Simulation summary

r2SCAN+D3(BJ) predicts that MgCu₅ [P-62m] has an atomic volume of 12 A^3/atom.

SOGGA predicts that Hg2Cd4S3Se3 [P3m1] has an atomic volume of 26 A^3/atom.

rVV10 predicts that fluorosulfonyl azide [Cc] (at 0.5 GPa) has an atomic volume of 14 A^3/atom.

PBEsol predicts that BaZn₃Al₄ [P4/mmm] has an atomic volume of 20 A^3/atom.

LAK predicts that TaRuIrAl [Pmmm] has an atomic volume of 15 A^3/atom.

rVV10 predicts that 1T-SnSe2 [P-3m1] (remark: doubtful: it relaxed to a cell whose proportions differ from the given one's by over 8%) has an atomic volume of 27 A^3/atom. Experimentally, SnSe2 (P-3m1) has a volume of 25.74 Å³/atom (diffraction).

vdW-DF-cx gives layered LiMoO₂ [R-3m] an atomic volume of 9 A^3/atom.

r2SCAN gives Mo₄Rh₃Pt [Fmm2] an atomic volume of 15 A^3/atom.

PBEsol gives Cu₂CdZrS₂Se₂ [Fmm2] an atomic volume of 22 A^3/atom.

SevenNet-l3i5 (machine-learned potential) predicts that PdAl₂F₆ [Fm-3m] has an atomic volume of 12 A^3/atom.

HSE06 gives Ag2CdPbTe4 [I-42m] an atomic volume of 35 A^3/atom.

rVV10 predicts that MgAcSnBr [R-3m] has an atomic volume of 33 A^3/atom.

MS-PBEl predicts that CsCl-type cobalt monoaluminide (+2% biaxial strain in the (111) plane) has an atomic volume of 12 A^3/atom.

MS-B86bl gives Cu₃VO₃Te [R3m] an atomic volume of 17 A^3/atom.

TM predicts that AuPd [I4₁/amd] has an atomic volume of 16 A^3/atom.

r2SCAN predicts that YSn₃As₄ [Pm-3m] has an atomic volume of 24 A^3/atom.

PET-OMat-S (machine-learned potential) predicts that VPt3 [Pm-3m] (-1% uniaxial strain along [111]) has an atomic volume of 15 A^3/atom. When unstrained VPt3 (Pm-3m) is measured, the volume is 14.49 Å³/atom (diffraction).

PBEsol predicts that wurtzite zinc telluride has an atomic volume of 28 A^3/atom. Measurements on it find a volume of 27.59 Å³/atom (diffraction).

MS-B86bl gives Ir₆Zn₃AlGa₂ [Immm] an atomic volume of 13 A^3/atom.

PBEsol gives B₂PAs [P-4m2] an atomic volume of 13 A^3/atom.

BEEF-vdW predicts that A15 Mo₃Ir (at 2.5 GPa) has an atomic volume of 15 A^3/atom.

HSE06 gives Na₃Ag₂AuF₆ [C2/m] an atomic volume of 16 A^3/atom.

PET-OMat-S (machine-learned potential) gives Nb₄AsP₃ [C2] (-1.5% biaxial strain in the (001) plane) an atomic volume of 16 A^3/atom.

SevenNet-0 (machine-learned potential) predicts that MgHgO₂ [R-3m] (+1.2% uniaxial strain along [0001]) has an atomic volume of 14 A^3/atom.